Simulation summary

full-Heusler YPd2Sb by DFT (r2SCAN) -> atomic volume 19 Å^3/atom
ZrZn2Al in P4/mmm, #123 by DFT (r2SCAN) -> net spin moment 0.0 μB per atom
Sc2RhAl3 in P6_3/mmc, #194 by DFT (r2SCAN) -> maximum atomic magnetic moment μ_max 0.12 μB, Js 0.04 T, Fermi-level spin polarization magnitude 20 %, energy of the lowest non-ferromagnetic order relative to the ferromagnetic state 5 meV per magnetic atom
CaCuBi in P6_3mc, #186 by r2SCAN+rVV10 -> atomic volume 24 Å^3/atom
NiMnTiO4 in Imma, #74 by r2SCAN+U -> heat of formation -2.4 eV per atom
SrCrO2 in P4/mmm, #123 by r2SCAN+U+rVV10 -> heat of formation -2.5 eV per atom
AgCdF4 in I4/mcm by DFT (r2SCAN) -> net spin moment 0.0 μB per atom
SrZrN2 in R-3m, #166 by rev-vdW-DF2 -> D_calc 5.93 g cm⁻³, E_hull (compound itself excluded from the hull) -94 meV/atom
CuCo3S4 in I-42m by r2SCANh -> maximum atomic magnetic moment μ_max 2.42 μB, Js 0.16 T, energy of the lowest non-ferromagnetic order relative to the ferromagnetic state -29 meV per magnetic atom
KAcTe2 in R-3m, #166 by hybrid DFT (HSE06) -> calculated Eg^dir 2.98 eV
RhGe3O8 in Cmmm, double counting: following, kelvin: 600 by PBEsol+DMFT at 600 K with no U on the anions, paramagnetic -> PM-state E_gap (DMFT) 0.0 eV, largest PM-state long-lived site magnetic moment along one axis calculated with DMFT 0.4 μB, maximum root-mean-square z component of the instantaneous local moment in DMFT 1.30 μB
RaMgAcTaO6 in P4_2/mmc, #131 by DFT (r2SCAN) -> D_calc 9.19 g cm⁻³, E_hull (compound itself excluded from the hull) 16 meV/atom, E_coh 6.51 eV per atom
Rb2Li3AlO4 in Ibam, #72 by DFT (r2SCAN) -> atomic volume 13 Å^3/atom
Cs2NaAlF6 in Fm-3m, #225 by r2SCAN0 -> net spin moment 0.0 μB per atom
SrCr2O4 in Pmmn, #59 by DFT (r2SCAN) -> net spin moment 0.0 μB per atom
LiFeSiO4 in Pc, #7, element: Li by r2SCAN+U -> energy relative to competing phases after complete removal of lithium 326 meV/atom
V4O7 in P-1 by r2SCAN+U -> D_calc 4.69 g cm⁻³, E_hull (compound itself excluded from the hull) -2 meV/atom
GdTh2SbAs2 in P63/mmc by r2SCAN+rVV10 -> net spin moment 0.0 μB per atom
RaCd2As2 in Pnma, #62 by r2SCAN+rVV10 -> net spin moment 0.0 μB per atom
Bi2ThO4Cl2 in I4/mmm, #139 by DFT (r2SCAN) -> D_calc 8.22 g cm⁻³, E_coh 5.02 eV per atom
Ti2O3F2 in Cmmm, compare: mixture by RPBE -> volume calculated with the RPBE functional 13.39 Å^3/atom, RPBE formation energy -3.033 eV per atom
Ag2BiTeI3 in Cm, #8 by r2SCAN+D4 -> net spin moment 0.0 μB per atom
Ce3PbB in Pm-3m, #221 by DFT (PBE) -> calculated bandgap energy 0.0 eV
Hf3Ir3PbBi2 in Imm2, #44 by DFT (r2SCAN) -> atomic volume 22 Å^3/atom
Co4O5 in P-1, #2 by r2SCAN+U+rVV10 -> D_calc 5.38 g cm⁻³, E_hull (compound itself excluded from the hull) 209 meV/atom
BaCoN in P4/mmm, #123 by r2SCAN+rVV10 -> elastic shear modulus 41 GPa, elastic modulus (E) 106 GPa
LuScPt2 in Fm-3m by DFT (PBE) -> atomic volume 19 Å^3/atom
ZrCo5 in P6/mmm, #191 by DFT (PBE) -> net spin moment 1.1 μB per atom
NiMn4F10 in P42/mnm by r2SCAN+U -> maximal altermagnetic spin-splitting energy 0.21 eV, average altermagnetic spin splitting 0.054 eV, stabilization energy of the best altermagnetic state over the best non-altermagnetic state 3.5 meV per magnetic atom
rock-salt rubidium iodide by HSEsol -> atomic volume 49 Å^3/atom [experimental value: volume 49.21 Å³/atom (diffraction)]
Pb3O4 (lead tetroxide) in C2/m, #12 by DFT (r2SCAN) -> calculated Eg^dir 1.60 eV
Ac2Te2ClF in P4/nmm, #129 by r2SCAN+rVV10 -> net spin moment 0.0 μB per atom